DFT results

- K2MnAuF8 (C2/m): HSE06+D3 net moment 0.0 μB/atom
- CaGeB3 (P2/m, #10): PBE density 3.56 g/cm³, cohesive energy 5.26 eV/atom, states at Fermi level 0.13 per eV per atom
- HgPdS2 (P21/c): r2SCAN shear modulus 20 GPa, Young's modulus 54 GPa
- RhAgP2Se6 (P-31c, #163): r²SCAN+rVV10 theoretical least direct gap 0.90 eV
- sodium manganese trifluoride (P1, #1): r2SCAN energy of formation -2.9 eV/atom
- Ni20Fe2Mn3Sc5 (C2, #5): r2SCAN energy of formation -0.3 eV/atom
- KMnC2O6 (P-1, #2): r²SCAN+U density 2.90 g/cm³, energy above competing phases -40 meV/atom
- LiGe (I41/amd): r2SCAN density 4.22 g/cm³, energy above competing phases 47 meV/atom, cohesive energy 2.98 eV/atom, states at Fermi level 0.26 per eV per atom; vs measured: LiGe (I41/a): density 3.75 g/cm³
- indium(I) chloride (Pnma, #62): r²SCAN+rVV10 volume 28 Å³/atom; vs measured: InCl (P213): volume 29.56 Å³/atom (diffraction)
- Fe2MnLi2O5 (P1, #1): r2SCAN energy of formation -1.9 eV/atom
- VNbMgLiO4 (Pnma, #62): r2SCAN volume 10 Å³/atom
- CaAlF5 (P21/c): an optimally tuned hybrid theoretical band gap 13.4 eV